Calculated properties

At the DFT-r2SCAN level, scandium dihydride in Fm3̄m (on the lattice of TiH2) shows a resistivity at 300 K of 8.4 μΩ cm.
According to DFT-PBEsol, wurtzite magnesium telluride in P6₃mc (remark: doubtful) has a volume of 33.3 Å³ per atom. Measurements on MgTe (P63mc) find a volume of 32.42 Å³/atom (diffraction).
At the DFT-PBE level, CsCl-type cesium iodide shows a volume of 50.8 Å³ per atom. Experiment gives it a volume of 47.62 Å³/atom (diffraction).
At the DFT-r2SCAN level, layered lithium niobite (at 16 GPa) shows a mean electron effective mass of 1.42 electron masses.